Calculated properties

Calculations on the P_{N} defect in Sr4In2N [I4_1/amd] (1-in-4 replacement) with HSE yield a density of electronic states g(E) within roughly 0.4 eV on either side of the Fermi level of 0.383 states/eV per atom.

Calculations on Ca2MgGa3Al4 [P-4m2] with WC yield a density of electronic states g(E) within roughly 0.4 eV on either side of the Fermi level of 0.298 states/eV per atom.

Calculations on the As_{Te} defect (site 2 of 2) in Pt5Se6Te4 [P-3m1] (1-in-12 replacement) with rVV10 yield a density of electronic states g(E) within roughly 0.4 eV on either side of the Fermi level of 0.379 states/eV per atom.

With DFT-LDA, we obtain for a free-standing 2D crystal of titanium(I) fluoride (TiF) [R-3m] (1L) a density of electronic states g(E) within roughly 0.2 eV on either side of the Fermi level of 0.339 states/eV per atom.

Calculations on the (001) surface of LaIrGe [P213] (6.5 Å film) with PET-MAD-S 1.6 (machine-learned potential) yield a specific surface energy of 1.24 J/m².

Calculations on the Br_{Cl} defect (site 2 of 2) in RbYIn2Cl6 [R3] (1-in-24 replacement) with GGA-PBEsol yield a ΔE_sub of 0.36 eV.

With HSE, we obtain for the (100) surface of CaZn3Al [I4mm] (8.3 Å film) a calculated Eg of 0.00 eV.

Calculations on YLuCl3F3 [Fmm2] with PET-MAD-S 1.6 (machine-learned potential) yield a volume of 26.5 A^3/atom.

Calculations on V2IrTe6 [C2/m] with GGA-PBEsol yield a cell length a of 19.11 Å, a b-axis lattice constant of 3.953 Å, a lattice parameter c of 5.605 Å, a D_calc of 8.314 g/cm^3, a ⟨dNN⟩ of 2.651 Å and a lattice angle β of the conventional cell of 90.22 degrees.

With r²SCAN, we obtain for the (11-20) surface of Ni2Au3CuSn6 [P-31m] (7.2 Å thick) a specific surface energy of 0.89 J/m².

With GGA-PBEsol, we obtain for the Rh_{Co} defect in ScHfRuCo [F-43m] (1-in-8 replacement) (remark: doubtful) a ΔE_sub of -1.18 eV.

With PBEsol+DMFT, we obtain for the (110) surface of TaNb4CN4 [I4mm] (6.6 Å thick) a highest long-lived on-site d-electron moment in the paramagnetic (PM) phase of 0.131 μ_B, a largest unscreened (instantaneous) d-shell local moment of 1.645 μ_B and a mass enhancement factor of 1.085.

Calculations on the Nb_{Sc} defect in discandium carbide (Sc2C) [P-3m1] (1-in-18 replacement) with r²SCAN yield a density of electronic states g(E) within roughly 0.4 eV on either side of the Fermi level of 0.771 states/eV per atom.

With HSE, we obtain for Cd3HgBeSTe4 [Pm] a volume of 30.6 A^3/atom.

With MACE-MPA-0 (machine-learned potential), we obtain for the V_{O}^{0} defect (3-fold site) in CuTi2O5 [C2/c] (32-atom supercell, referenced to the pure elements) an E_form of 2.75 eV.

Calculations on the (10-10) surface of Ba2Pd6SiAs [R-3m] (7.7 Å thick) with r²SCAN yield a ⟨dNN⟩ of 2.538 Å, a geometric slab thickness excluding atomic radii of 6.935 Å and a shortest interatomic distance of 2.339 Å.

With HSEsol, we obtain for Ru2AgNi3 [Pm] a density of electronic states g(E) within roughly 0.4 eV on either side of the Fermi level of 0.364 states/eV per atom, a spin polarisation in the vicinity of the Fermi level of -33.74 % and a highest spin magnetic moment among all atomic sites of 1.948 μ_B.

With r²SCAN, we obtain for the (100) surface of stannite Cu2HgSiTe4 [I-42m] (12.2 Å thick) (remark: doubtful: it includes the strain energy of another functional's geometry) a specific surface energy of 0.49 J/m².

With DFT-LDA, we obtain for the Co_{Zn} defect in ilmenite zinc tin trioxide (doped with 25% cobalt) (remark: doubtful) a calculated largest spacing between adjacent energy levels near the Fermi level of 0.511 eV. As measured, undoped ZnSnO3 (R-3) has an optical gap of 3.7 eV (at an unstated temperature, by optical absorption).

Calculations on the Mg_{Si} defect in copper(II) metasilicate (CuSiO3) [Pmma] (doped with 12.5% magnesium) with r2SCAN+rVV10 (remark: not the ground state) yield a cell length a of 8.277 Å, a b-axis lattice constant of 2.848 Å, a lattice parameter c of 4.696 Å, a mean distance between the dopant and its 4 nearest neighbours of 1.926 Å and an atomic volume change ΔΩ/Ω0 of -1.193 %.

With r²SCAN, we obtain for the (010) surface of LuYO4 [Cm] (5.4 Å film) an E_vac − E_CBM of 1.29 eV.

With HSE, we obtain for SrCaPt2Al6 [Amm2] a calculated Eg of 0.00 eV.

With GGA-PBEsol, we obtain for a neutral Nb vacancy (next to 8 Mn) in Nb4Mn3Fe [Pmmm] (32-atom cell) a density of electronic states g(E) within roughly 0.4 eV on either side of the Fermi level of 0.734 states/eV per atom, a total magnetization of the cell of 0.000 μ_B and a highest spin magnetic moment among all atomic sites of 0.000 μ_B.

Calculations on the Zr_{Sc}^{0} defect in ScZr4Zn5 [P4/mmm] (40-atom supercell, referenced to the pure elements) with GGA-PBEsol yield an E_form of 0.17 eV.

With GGA-PBEsol, we obtain for the V_{Rh}^{0} defect in Rh2Cd5 [Pbam] (28-atom supercell, Rh-rich conditions) an E_form of 0.88 eV.

With r²SCAN, we obtain for the V_{Mn}^{0} defect in MnCo4In [F-43m] (simulation box of 24 atoms) a density of electronic states g(E) within roughly 0.4 eV on either side of the Fermi level of 0.831 states/eV per atom, a spin polarisation in the vicinity of the Fermi level of -58.76 %, a total magnetization of the cell of 39.78 μ_B and a highest spin magnetic moment among all atomic sites of 3.854 μ_B.

With DFT-LDA, we obtain for a neutral In-on-Au antisite in TiAuIn2 [P4/mmm] (32-atom cell, from the pure elements) (remark: doubtful: it includes the strain energy of another functional's geometry) an E_form of 0.38 eV.

Calculations on Al4ZrSiO10 [Amm2] with HSE yield a D_calc of 3.969 g/cm^3, a ⟨dNN⟩ of 1.822 Å, a cell length a of 9.772 Å, a b-axis lattice constant of 3.548 Å, a lattice parameter c of 9.346 Å and an average distance between Si and its 6 nearest neighbours of 1.816 Å.

Calculations on the (10-10) surface of Sr2Pt3Zn6 [P-62m] (20.0 Å thick) with GGA-PBEsol yield a density of electronic states g(E) within roughly 0.2 eV on either side of the Fermi level of 0.374 states/eV per atom.

With r²SCAN, we obtain for Ta3Mo [I4/mmm] a volume of 17.3 A^3/atom.

With HSE, we obtain for the Li_{Zn} defect (next to 6 La and 3 Mg) in MgLaZn [P31m] (1-in-9 replacement) a ΔE_sub of 0.87 eV.

Calculations on the V_{Al}^{0} defect (site 4 of 6) in RuCoCu2Al6 [P3m1] (40-atom supercell, referenced to the pure elements) with r²SCAN yield an E_form of 3.12 eV.